[DFT-r2SCAN] PdNiSb (F-43m): theoretical density = 9.294 g/cm3, mean nearest-neighbor separation = 2.553 Å, lattice constant a = 5.897 Å, mean bond length between the Pd site and its 4 nearest neighbours = 2.553 Å
[DFT-r2SCAN] CoSn2 (Fm-3m), under biaxial strain of +1% in the (001) plane, other dimensions fixed (remark: without LO-TO splitting): highest optical phonon frequency at Γ = 176 cm-1
[DFT (LDA)] ScGe2NbO8 (I-4) (remark: doubtful: it includes the strain energy of another functional's geometry): formation enthalpy = -2.7 eV atom⁻¹
[MS-PBEl] Ti2Co3Al (P4/mmm): formation enthalpy = -0.6 eV atom⁻¹
[WC] LiSc2TaO6 (R3): computed E_gap = 4.1 eV
[DFT-r2SCAN] NaInO2 (R-3m): atomic volume = 12 Å³ per atom
[DFT-PBEsol] Ti3C2Al MAX phase: ab-plane electron-phonon resistivity at room temperature = 11.80 micro-ohm cm, c-axis resistivity due to electron-phonon scattering at room temperature = 61.74 micro-ohm cm, λe-ph = 0.186, mean free path of electrons at room temperature = 12.16 nm; vs experiment: resistivity 40 μΩ cm (hexagonal 312 MAX phase, ceramic, 300 K, literature transport measurement), resistivity 99 μΩ cm (ceramic, along c)
[LDA (VWN)] Ca2IrB (R3m): density of states within about 0.2 eV of the Fermi energy = 0.591 states/eV per atom
[SCAN+rVV10] TaPtSe3Te (Cm), biaxially strained by -3.6% in the (100) plane: atomic volume = 23 Å³ per atom
[DFT-HSE06] CuCNS (P63mc): computed smallest valence-to-conduction band gap at the same k-point = 3.638 eV; vs experiment: CuCNS (rhombohedral beta-CuCNS, R3m): smallest direct gap 3.84 eV (film, UV-vis absorption)
[DFT-PBEsol] Lu2CrAuC (P4/mmm), at 4 GPa: magnetic moment = 0.4 μB per atom
[DFT-PBEsol] Y3C2 (C2/m): density of states within about 0.4 eV of the Fermi energy = 0.489 states/eV per atom
[rVV10] 3R-NbS2: atomic volume = 20 Å³ per atom
[WC] Al3P2As (P3m1): average electron effective mass = 0.32 m₀
[DFT-r2SCAN] Cu2ZnPbSe4 (I-4): lattice constant a = 5.758 Å, cell length c = 11.54 Å, theoretical density = 6.210 g/cm3, mean nearest-neighbor separation = 2.452 Å, shortest Se nearest-neighbour distance = 2.401 Å, longest center-to-vertex distance in the Se coordination polyhedron = 2.726 Å
[DFT-r2SCAN] Zr5WC3 (P3m1): theoretical density = 7.619 g/cm3, mean nearest-neighbor separation = 2.262 Å, lattice constant a = 3.267 Å, cell length c = 15.94 Å, mean bond length between the Zr site and its 3 nearest neighbours = 2.293 Å